Simulation summary

| compound | symmetry | case | theory | remark | result | lab value |
|---|---|---|---|---|---|---|
| rhombohedral Bi1 Pb2 Se6 Ti1 | R3̄ | -3% biaxial strain in the (0001) plane, other dimensions held | r²SCAN | - | calculated band gap 0.00 eV | - |
| orthorhombic Sn4 Ti1 | Cmmm | - | rVV10 | - | density of states within about 0.4 eV of the Fermi level 0.632 states/eV per atom; shear modulus (Hill average) 31.46 GPa; Young's modulus (Hill average) 80.14 GPa; Poisson's ratio (Hill average) 0.274; longitudinal speed of sound in a polycrystal 3.929 km/s; transverse speed of sound in a polycrystal 2.193 km/s | - |
| cubic lead polonide | F4̄3m | - | PET-MAD-S 1.6 (machine-learned potential) | - | volume 50.0 Å³/atom | PbPo (Fm-3m): volume 35.77 Å³/atom (diffraction) |
| rhombohedral Cu3 Na1 S2 | R3̄m | - | r²SCAN | - | density of states within about 0.2 eV of the Fermi level 0.066 states/eV per atom | - |
| rhombohedral Al1 Cr2 O6 Sc1 | R3 | +0.8% uniaxial strain along [0001] | MGGAC | - | largest spin moment on one atom 2.872 μB | - |
| tetragonal Al4 Si1 Sn1 Te2 | I4̄ | on the lattice of Al4SnSiSe2 | HSE06 | - | mean electron mass 0.29 m_e | - |
| orthorhombic Ca2 Cl3 Cs2 F1 H2 | Fmmm | - | HSE06 | - | calculated band gap 4.62 eV | - |
| body-centered tetragonal indium | - | +3% uniaxial strain along [001] | GGA-PBEsol | - | density of states within about 0.2 eV of the Fermi level 0.421 states/eV per atom; mean Fermi velocity 15.73 10⁵ m/s | - |
| rhombohedral Al2 Mn1 O6 Ti1 | R3 | +1% biaxial strain in the (0001) plane | LC-ωPBE | not the ground state | net moment 0.50 μB/atom | - |
| InAlTe2 | Cm | - | GGA-PBEsol | without LO-TO splitting | top optical phonon 342 cm-1 | - |
| orthorhombic Cd3 Mg2 S3 Se2 | Imm2 | -1% uniaxial strain along [001] | GGA-PBEsol | - | mean electron mass 0.15 m_e | - |
| triclinic C₂₀H₁₄MnS₁₀ | P1̄ | - | rVV10 | - | net moment 0.07 μB/atom | - |
| Ta2Ir5Co | Amm2 | +1% biaxial strain in the (001) plane | GGA-PBEsol | - | volume 14.4 Å³/atom | - |
| Y2GeBr2 | P-3m1 | - | HSE06+D3(BJ) | - | calculated smallest direct gap 0.979 eV | - |
| monoclinic Ge3 Si1 V4 Zr4 | Pm | - | PET-OMAD-S (machine-learned potential) | - | lowest optical phonon at the zone centre (negative if imaginary) 118.6 cm⁻¹ | - |
| rhombohedral Mo1 O18 Pb6 W3 | R3 | on the lattice of Ba6MoW3O18 | HSE06+BSE | - | binding energy of the lowest direct exciton 0.830 eV; energy of the lowest bright exciton 3.155 eV; refractive index at 589 nm with excitons 2.505 | - |
| rhombohedral Mo3 Se4 | R3̄m | on the lattice of Bi3Se4 | LDA | - | calculated band gap 0.00 eV | unstrained Mo3 Se4 (Chevrel phase, R-3): band gap 0 eV (a metal, no gap) |
| tetragonal Hg2 Po1 Te1 | P4/mmm | +1% uniaxial strain along [110] | HSE12 | - | lowest optical phonon at the zone centre (negative if imaginary) 17.21 cm⁻¹ | - |
| rhombohedral La2 O6 Sn1 Sr1 | R3̄ | - | SG4 | - | elastic constant C13 38.10 GPa; elastic constant C33 137.2 GPa; elastic constant C44 38.31 GPa; Poisson's ratio (Hill average) 0.281; longitudinal speed of sound in a polycrystal 5.035 km/s; transverse speed of sound in a polycrystal 2.776 km/s | - |
| monoclinic Cr7 S8 | C2/m | - | GGA-PBEsol | not the ground state | energy of formation -0.61 eV/atom | - |
| cubic Pd1 Rh1 Ti6 | Pm3̄ | - | rev-vdW-DF2 | doubtful: it includes the strain energy of another functional's geometry | energy of formation -0.40 eV/atom | - |
| tetragonal Al2 Cr1 Ge1 | I4/mmm | - | WC | - | volume 14.4 Å³/atom | - |
| tetragonal Ba2 S4 Sc1 | I4/mmm | - | r²SCAN | doubtful: the average over energy may be far from the value at the Fermi level itself, and can even change the other way | density of states within about 0.2 eV of the Fermi level 1.068 states/eV per atom | - |
| cubic Cu3 Li1 Te4 Zr1 | P4̄3m | +1.2% shear strain between [001] and [110] | HSE06 | - | calculated band gap 2.17 eV | - |
| monoclinic Al4 As1 Ga4 P1 Sb6 | Cm | at 6 GPa | r²SCAN | - | volume 25.1 Å³/atom | - |
| orthorhombic titanium orthosilicate | Cmmm | - | LDA | - | hole mass (harmonic mean over directions) 1.743 m_e | - |
| hexagonal iron carbide | P6₃22 | -2.25% biaxial strain in the (0001) plane, other dimensions held | MS0 | - | net moment 1.54 μB/atom | unstrained Fe3C (cementite, Pnma): saturation moment per atom 1.2 μB (291 K, average per Fe atom at 18 C) |
| cubic Cr1 Ir3 | Pm3̄m | - | r²SCAN | - | density of states within about 0.2 eV of the Fermi level 0.671 states/eV per atom; mean Fermi velocity 5.907 10⁵ m/s; spin polarisation near the Fermi level 40.57 %; shear modulus (Hill average) 214.9 GPa; Young's modulus (Hill average) 525.2 GPa; elastic constant C11 528.8 GPa | - |
| orthorhombic Al1 As3 In2 | Cmcm | - | LDA+SOC | - | density of states within about 0.4 eV of the Fermi level 0.455 states/eV per atom | - |
| orthorhombic Fe2 Mn3 Ni1 Pt2 | Pmm2 | +1.5% biaxial strain in the (001) plane | GGA-PBEsol | - | lattice constant a 2.932 Å; lattice constant b 5.789 Å; lattice constant c 5.816 Å; density 12.20 g/cm³; mean distance to the nearest neighbour 2.468 Å; shortest distance from Pt to its first shell of neighbours 2.597 Å | - |
| BiSeBr | P21/m | on the lattice of BiSeI | r2SCAN+D3(BJ) | - | median energy of the optical transitions 4.376 eV | - |
| cubic Li7 Pt1 | Fm3̄m | +2% biaxial strain in the (001) plane | MS-B86bl | doubtful: the k-mesh, or the interpolation on it, may be too coarse | density of states within about 0.2 eV of the Fermi level 0.354 states/eV per atom | - |